Calculated properties

[r²SCAN] BaMn₂P₂ [I4/mmm]: ratio of bulk modulus to shear modulus = 1.51, longitudinal wave velocity = 4.62 km s⁻¹, transverse elastic wave velocity vt = 2.74 km s⁻¹, Debye velocity = 3.03 km s⁻¹, Debye temperature = 326 K, κph,min = 0.73 W/mK [experimental value: Debye temperature = 348 K (ThCr2Si2-type tetragonal, single crystal, calorimetric, low-temperature heat capacity)]
[r²SCAN] CuZnMo₂O₈ [P1]: ratio of bulk modulus to shear modulus = 2.70, longitudinal wave velocity = 4.83 km s⁻¹, transverse elastic wave velocity vt = 2.40 km s⁻¹, Debye velocity = 2.70 km s⁻¹, Debye temperature = 331 K, κph,min = 0.91 W/mK
[r2SCAN+U] LiMnF₄ [P2₁/c]: ratio of bulk modulus to shear modulus = 1.92, longitudinal wave velocity = 5.55 km s⁻¹, transverse elastic wave velocity vt = 3.07 km s⁻¹, Debye velocity = 3.43 km s⁻¹, Debye temperature = 460 K, κph,min = 1.3 W/mK
[r²SCAN] Tl₂UTe₂O₈ [P1̄]: ratio of bulk modulus to shear modulus = 1.43, longitudinal wave velocity = 2.37 km s⁻¹, transverse elastic wave velocity vt = 1.43 km s⁻¹, Debye velocity = 1.58 km s⁻¹, Debye temperature = 177 K, κph,min = 0.41 W/mK